Computed values

InGa2AlAs4 in I-4 by GGA-PBEsol -> elastic stiffness constant C13 49.49 GPa, elastic stiffness constant C33 98.61 GPa, elastic stiffness constant C44 47.94 GPa, Voigt-Reuss-Hill Poisson ratio ν_VRH 0.264, empirically predicted hardness HV 5.601 GPa, polycrystalline longitudinal elastic wave velocity vl 4.802 km s⁻¹
TaBaP₂ in R3̄m, No. 166 by GGA-PBEsol -> elastic stiffness constant C13 69.89 GPa, elastic stiffness constant C33 178.5 GPa, elastic stiffness constant C44 82.82 GPa, Voigt-Reuss-Hill Poisson ratio ν_VRH 0.261, polycrystalline longitudinal elastic wave velocity vl 4.717 km s⁻¹, shear sound speed (polycrystalline) 2.683 km s⁻¹
PbBa₂Te₃ in P3̄m1, No. 164 by r²SCAN -> elastic stiffness constant C13 26.48 GPa, elastic stiffness constant C33 50.85 GPa, elastic stiffness constant C44 28.65 GPa, Voigt-Reuss-Hill Poisson ratio ν_VRH 0.265, polycrystalline longitudinal elastic wave velocity vl 3.186 km s⁻¹, shear sound speed (polycrystalline) 1.802 km s⁻¹
Mo2WAl in P4/mmm by r²SCAN -> elastic stiffness constant C13 189.9 GPa, elastic stiffness constant C33 349.4 GPa, elastic stiffness constant C44 91.46 GPa, Voigt-Reuss-Hill Poisson ratio ν_VRH 0.338, polycrystalline longitudinal elastic wave velocity vl 5.699 km s⁻¹, shear sound speed (polycrystalline) 2.822 km s⁻¹
MgRbSb in P4/nmm, No. 129 by PBEsol+D3(BJ) -> elastic stiffness constant C13 16.56 GPa, elastic stiffness constant C33 44.79 GPa, elastic stiffness constant C44 6.38 GPa, Voigt-Reuss-Hill Poisson ratio ν_VRH 0.292, polycrystalline longitudinal elastic wave velocity vl 3.308 km s⁻¹, shear sound speed (polycrystalline) 1.794 km s⁻¹
SrCaTi2N4 in P4mm by GGA-PBEsol -> elastic stiffness constant C13 79.35 GPa, elastic stiffness constant C33 207.5 GPa, elastic stiffness constant C44 50.77 GPa, Voigt-Reuss-Hill Poisson ratio ν_VRH 0.376
MgFeRh4Al2 in P4/mmm by GGA-PBEsol -> elastic stiffness constant C13 131.3 GPa, elastic stiffness constant C33 312.4 GPa, elastic stiffness constant C44 116.9 GPa, maximum local spin moment 3.202 Bohr magnetons, Voigt-Reuss-Hill Poisson ratio ν_VRH 0.270, polycrystalline longitudinal elastic wave velocity vl 6.288 km s⁻¹
IrKS₂ in P3̄m1, No. 164 by GGA-PBEsol -> elastic stiffness constant C13 39.36 GPa, elastic stiffness constant C33 111.7 GPa, elastic stiffness constant C44 31.14 GPa, Voigt-Reuss-Hill Poisson ratio ν_VRH 0.273, polycrystalline longitudinal elastic wave velocity vl 4.660 km s⁻¹, shear sound speed (polycrystalline) 2.603 km s⁻¹
SrVMnP2 in I-4m2 by rVV10 (remark: doubtful) -> elastic stiffness constant C13 49.43 GPa, elastic stiffness constant C33 95.44 GPa, elastic stiffness constant C44 33.54 GPa, maximum local spin moment 2.360 Bohr magnetons, E_MAE (easy axis > 0) 0.050 meV/atom, uniaxial magnetocrystalline anisotropy constant Ku (positive for easy axis) 0.431 MJ/m³
CO₂ in P4₂/mnm, No. 136 by HSE06+D3 -> elastic stiffness constant C13 5.40 GPa, elastic stiffness constant C33 11.08 GPa, elastic stiffness constant C44 6.40 GPa, Voigt-Reuss-Hill Poisson ratio ν_VRH 0.306; vs observed: CO2 (Pa-3): Poisson's ratio = 0.26 (80 K)
TaTe₂ in R3m, No. 160, 6 GPa by rVV10 -> elastic stiffness constant C13 39.43 GPa, elastic stiffness constant C33 128.4 GPa, elastic stiffness constant C44 30.76 GPa, Voigt-Reuss-Hill Poisson ratio ν_VRH 0.283
Cd₄SSe₂Te in I4̄2m, No. 121 by r²SCAN -> elastic stiffness constant C13 44.91 GPa, elastic stiffness constant C33 61.89 GPa, elastic stiffness constant C44 22.79 GPa, Voigt-Reuss-Hill Poisson ratio ν_VRH 0.362, polycrystalline longitudinal elastic wave velocity vl 3.629 km s⁻¹, shear sound speed (polycrystalline) 1.687 km s⁻¹
Ti₄CaBa₃O₁₀ in I4/mmm, No. 139 by GGA-PBEsol -> elastic stiffness constant C13 72.93 GPa, elastic stiffness constant C33 161.3 GPa, elastic stiffness constant C44 63.49 GPa, maximum local spin moment 0.073 Bohr magnetons, Voigt-Reuss-Hill Poisson ratio ν_VRH 0.287, polycrystalline longitudinal elastic wave velocity vl 6.402 km s⁻¹
YIn3AlN5 in R3m by r²SCAN -> elastic stiffness constant C13 87.69 GPa, elastic stiffness constant C33 280.6 GPa, elastic stiffness constant C44 10.79 GPa, Voigt-Reuss-Hill Poisson ratio ν_VRH 0.394
Ti2Co3Cu in R-3m by GGA-PBEsol -> elastic stiffness constant C13 122.2 GPa, elastic stiffness constant C33 278.2 GPa, elastic stiffness constant C44 88.21 GPa, maximum local spin moment 0.520 Bohr magnetons, Voigt-Reuss-Hill Poisson ratio ν_VRH 0.295, polycrystalline longitudinal elastic wave velocity vl 6.391 km s⁻¹
SnMgCl₆ in R3̄, No. 148 by GGA-PBEsol -> elastic stiffness constant C13 20.23 GPa, elastic stiffness constant C33 62.59 GPa, elastic stiffness constant C44 23.92 GPa, polycrystalline longitudinal elastic wave velocity vl 4.053 km s⁻¹, shear sound speed (polycrystalline) 2.436 km s⁻¹, Debye temperature ΘD from the average sound velocity 280.9 K